Calculated properties

At the GGA-PBE level, B1 lithium chloride (ε_[001] = -0.8%, uniaxial) shows a mean atomic volume of 17.0 A^3/atom. Experimentally, unstrained LiCl (Fm-3m) has a volume of 17.00 Å³/atom (diffraction).
According to GGA-PBEsol, ZrZn [Pm-3m] has a mean atomic volume of 17.9 A^3/atom. Measurements on ZrZn (Pm-3m) find a volume of 18.56 Å³/atom (diffraction).
At the DFT-LDA level, TaW2MoSi8 [P2/m] shows a mean atomic volume of 13.4 A^3/atom.
According to PBE+U, Li4Mn3In3O12 [F222] has a mean atomic volume of 11.4 A^3/atom.
At the GGA-PBEsol level, ordered In0.25Ga0.75N [P3m1] (ε_[0001] = -3%, uniaxial) shows a mean atomic volume of 12.2 A^3/atom.
According to PBE+U, CoRhBO4 [Pnma] has a mean atomic volume of 9.7 A^3/atom.
According to GFN1-xTB (tight binding), Pb4SnSe4Te [R3m] (-2.25% biaxial strain parallel to (0001)) has a mean atomic volume of 25.6 A^3/atom.
According to MACE-MPA-0 (machine-learned potential), cubic PTO [Pm-3m] has a mean atomic volume of 12.6 A^3/atom. Experiment gives PbTiO3 (P4mm) a volume of 12.66 Å³/atom (90 K, diffraction).
According to RPBE, AgCuSn2 [Pmma] has a mean atomic volume of 22.5 A^3/atom.
According to r²SCAN, ordered Ge0.3Si0.7 [Imm2] (+3% biaxial strain parallel to (001)) has a mean atomic volume of 21.6 A^3/atom.
At the GGA-PBEsol level, NaAgClBr [R3m] shows a mean atomic volume of 22.8 A^3/atom.
At the GGA-PBEsol level, CoIn3 [P4_2/mnm] (+1.5% biaxial strain parallel to (001)) shows a mean atomic volume of 20.4 A^3/atom. Experiment gives unstrained CoIn3 (P42/mnm) a volume of 20.68 Å³/atom (diffraction).
According to PET-OMat-S (machine-learned potential), TiGeSi [Fdd2] has a mean atomic volume of 15.2 A^3/atom.
At the PET-OMAD-S (machine-learned potential) level, Zr3Ga2 [P4/mbm] (-0.75% biaxial strain in the (001) plane) shows a mean atomic volume of 19.3 A^3/atom. Measurements on unstrained Zr3Ga2 (P4/mbm) find a volume of 19.94 Å³/atom (diffraction).
According to PET-OMat-S (machine-learned potential), Al4P2AsSb [Pmm2] has a mean atomic volume of 23.6 A^3/atom.
At the PET-MAD-S 1.6 (machine-learned potential) level, Cs2LiInBr6 [P4/mmm] (P4/mmm ordering, 33% unlike pairs) shows a mean atomic volume of 33.8 A^3/atom.